Calculated properties

compound, symmetry, case, functional, remark, result, measured
monoclinic ordered In0.5Ga0.5P0.5Sb0.5, Cm, -, optB88-vdW, doubtful: it includes the strain energy of another functional's geometry, formation energy -0.1 eV/atom, -
rhombohedral BiFeO3, R3c, "neutral Bi vacancy, 30-atom cell", optB88-vdW, -, net spin moment of the cell 1 μB; largest spin moment on one atom 3.613 μB, -
Si2CGe, P3m1, -, LDA, doubtful: it includes the strain energy of another functional's geometry, formation energy 0.4 eV/atom, -
monoclinic C2HfN3Zr4, Cm, "O_C defect (next to 2 Hf and 4 Zr), 1 of 6 replaced", PBEsol, doubtful: it includes the strain energy of another functional's geometry, substitution energy -3.4 eV, -
wurtzite CdTe, P6_3mc, "(10-10) face, t_film = 15.9 Å", PBE0@PBE, -, calculated smallest direct gap 2.464 eV, "CdTe (P63mc): band gap 1.47 eV (film, UV-Vis absorption)"
CuPt-ordered Ga0.5Al0.5As, R3m, "F_i^{0} defect, pure-element reservoirs, 28-atom supercell", LDA, doubtful: it includes the strain energy of another functional's geometry, formation energy -2.8 eV, -
orthorhombic FeNiB2 (iron nickel boride), Pmn2_1, "(010) face, t_film = 15.3 Å", PBE, doubtful, work function 4.3 eV, -
orthorhombic Sc2GaN3 (scandium gallium nitride), Immm, "(010) face, t_film = 8.9 Å", r2SCAN, doubtful: it includes the strain energy of another functional's geometry, surface energy 1.1 J/m2, -
cubic intermetallic PtInGa, F-43m, "Pb_Ga defect, 1 of 8 replaced", PBE, -, density of states within about 0.4 eV of the Fermi level 0.443 states/eV per atom, -
cubic MnCo2Ge (manganese cobalt germanide), Fm-3m, "Ni_Co defect, x_Ni = 25%", PBE, -, lattice constant a 5.762 Å; mean distance from the doped site to its 8 nearest neighbours 2.503 Å; change in volume per atom 1.598 %, -
In3GaP4, P-43m, -, MACE-MPA-0 (machine-learned potential), -, shear modulus (Hill average) 31.33 GPa; Young's modulus (Hill average) 81.85 GPa; highest zone-centre vibration of the computed cell 320.2 cm⁻¹; energy of mixing from InP and GaP in the F-43m structure 13.46 meV/atom; Poisson's ratio (Hill average) 0.306; Vickers hardness (empirical estimate) 4.731 GPa, -
alpha-B3BiO6, C2, "F_i^{0} defect, pure-element reservoirs, 30-atom supercell", SevenNet-l3i5 (machine-learned potential), -, formation energy -1.1 eV, -
chalcopyrite As2CdSn, I-42d, "(110) face, t_film = 4.3 Å", HSE06, -, electron affinity 4.0 eV, As2CdSn (I-42d): electron affinity 4.9 eV
trigonal InGaAlP3 (indium gallium aluminum phosphide), P3m1, "(11-20) face, t_film = 4.0 Å", PBE, -, calculated smallest direct gap 2.181 eV, -
hexagonal NbWSe4 (niobium tungsten selenide), P-6m2, "Nb_W^{0} defect, pure-element reservoirs, 24-atom supercell", PBE+D3(BJ), -, formation energy -0.9 eV, -
orthorhombic CRe2SiY, Cmcm, -, PET-OMat-S (machine-learned potential), -, volume 16 Å³/atom, -
rhombohedral N2SiZn, R3m, "(11-20) face, t_film = 6.1 Å", PET-OMAD-S+D3(BJ) (machine-learned potential), -, surface energy 1.7 J/m2, -
In2Al5AsSb4P2, Cm, -, PBEsol, -, density 4.383 g/cm³; mean distance to the nearest neighbour 2.523 Å; lattice constant a 18.39 Å; lattice constant b 4.228 Å; lattice constant c 10.38 Å; β of the conventional cell 111.9 °, -
wurtzite GaP, P6_3mc, "(10-10) face, t_film = 6.6 Å", PBEsol, -, calculated smallest direct gap 1.539 eV, "GaP (P63mc): band gap 2.19 eV (nanostructure, film, 10 K, photoluminescence excitation)"
hexagonal intermetallic CrSn2, P6_422, "(0001) face, t_film = 5.0 Å", LDA, -, work function 4.3 eV, -
trigonal NbSSe3W, P3m1, "Va_Nb^{0} defect, supercell of 24 atoms", r2SCAN, -, density of states within about 0.4 eV of the Fermi level 0.287 states/eV per atom, -
orthorhombic ordered TiGa0.5Al0.5, Pmmm, -, PBE, -, density of states within about 0.2 eV of the Fermi level 0.806 states/eV per atom, -
hexagonal Mn3Fe3Si2 (manganese iron silicide), P-6m2, "Ga_Si defect (site 1 of 2), x_Ga = 16.7%", PBE, -, density of states within about 0.4 eV of the Fermi level 1.045 states/eV per atom; spin polarisation near the Fermi level 0.38 %; net spin moment of the cell 25.69 μB; largest spin moment on one atom 1.495 μB, -
rutile O2Ti, P4_2/mnm, "(100) face, t_film = 4.6 Å", RPBE, -, electron affinity 4.6 eV, "O2Ti (rutile, P42/mnm): electron affinity 3.9 eV (approximate)"